DFT results

Sn5S9Se (space group Cm, no. 8), 2D form, number of layers: 2 by PBE+D3(BJ) -> theoretical smallest direct gap 1.108 eV
scandium gallium nitride Sc3Ga2N5 (space group I4/mmm, no. 139), (110)-oriented surface, t_film = 8.8 Å by DFT (PBE) -> theoretical smallest direct gap 0.736 eV
indium sulfide InS (space group P-6m2, no. 187), 2D form, 1-layer by DFT-LDA -> theoretical smallest direct gap 1.798 eV; vs expt.: bulk InS (β, orthorhombic): smallest direct gap = 2.58 eV
Si2N2O (space group Cmc21), (010) surface, 11.1 Å film by HSE06@PBE -> theoretical smallest direct gap 4.759 eV
GeTe (space group Ibam), sheet, 2 layers by DFT-LDA (remark: doubtful: the gap is so narrow that the bands may be crossed or inverted) -> theoretical smallest direct gap 0.237 eV
barium hafnium oxide Ba2HfO4 (space group I4/mmm, no. 139), (001)-oriented surface, t_film = 20.3 Å by HSE06@PBE -> theoretical smallest direct gap 4.148 eV
BAlAsBi (space group R3m) by DFT (PBEsol) -> theoretical smallest direct gap 0.323 eV
Sn4S5Se3 (space group Pm, no. 6), 2D form, 1-layer by HSE06@PBE -> theoretical smallest direct gap 1.779 eV; vs expt.: bulk SnS1.25Se0.75 (alloy, P-3m1): optical gap = 1.71 eV (300 K, piezoreflectance)
PbSb2O6-type CaSb2O6 (space group P-31m, no. 162), (11-20)-oriented surface, t_film = 7.9 Å by HSE06@PBE -> theoretical smallest direct gap 3.429 eV
2H-SnS2 (space group P-3m1), sheet, 3 layers by HSE06@PBE -> theoretical smallest direct gap 2.521 eV; vs expt.: bulk SnS2 (CdI2 type (C6), P-3m1): smallest direct gap = 2.88 eV (direct transition, optical absorption)
alpha-cristobalite SiO2, (001)-oriented surface, t_film = 8.9 Å by HSE06 hybrid DFT -> theoretical smallest direct gap 5.258 eV; vs expt.: bulk SiO2 (P42/mnm): optical gap = 8.75 eV (single crystal, 290 K, optical absorption threshold)
indium gallium sulfide InGaS2 (space group R3m, no. 160), 2D form, number of layers: 3 by DFT (PBEsol) -> theoretical smallest direct gap 1.084 eV
BiSbTe3 (space group R3m), sheet, 3 layers by r²SCAN+D3(BJ) -> theoretical smallest direct gap 0.475 eV
pyrite-type SnO2 (space group Pa-3) by HSE06@PBE -> theoretical smallest direct gap 2.621 eV; vs expt.: SnO2 (P42/mnm): band gap = 3.7 eV (n-type)
Cd2SSe (space group P3m1, no. 156), (11-20)-oriented surface, t_film = 8.4 Å by r2SCAN meta-GGA -> theoretical smallest direct gap 2.137 eV
silver chloride AgCl, (001)-oriented film, roughly 11 Å in thickness, outermost Ag sites occupied by Na by DFT (PBEsol) -> theoretical smallest direct gap 3.092 eV
hafnium sulfide HfS2 (space group I-42d, no. 122) by PBE0@PBE -> theoretical smallest direct gap 4.398 eV
w-BN (space group P63mc), (11-20) surface, 8.9 Å film by GLLB-SC -> theoretical smallest direct gap 6.987 eV; vs expt.: BN (hexagonal (layered), P63/mmc): smallest direct gap = 6.42 eV (film, 300 K, photocurrent excitation spectroscopy)
hafnium zirconium selenide HfZrSe4 (space group P2_1/m, no. 11), 2D form, 1-layer by HSE06@PBE -> theoretical smallest direct gap 1.284 eV
rock-salt CaO (space group Fm-3m), (001) surface, 14.5 Å film by HSE06@PBE -> theoretical smallest direct gap 4.324 eV; vs expt.: bulk CaO (NaCl type, Fm-3m): smallest direct gap = 6.88 eV (single crystal, 2 K, direct gap at X point)
ZrTiN2O (space group Cc, no. 9), (010)-oriented surface, t_film = 10.8 Å by DFT (PBE) -> theoretical smallest direct gap 1.631 eV
sodium chloride NaCl, (001)-oriented surface, t_film = 5.6 Å by DFT (PBE) -> theoretical smallest direct gap 5.106 eV; vs expt.: bulk NaCl (Fm-3m): band gap = 8.7 eV (single crystal, direct)
BiSeCl (space group Pnma, no. 62), (010)-oriented surface, t_film = 8.3 Å by HSE06@PBE -> theoretical smallest direct gap 2.838 eV
lutetium gallium oxide LuGaO3 (space group C2/m, no. 12) by HSE06 hybrid DFT -> theoretical smallest direct gap 4.702 eV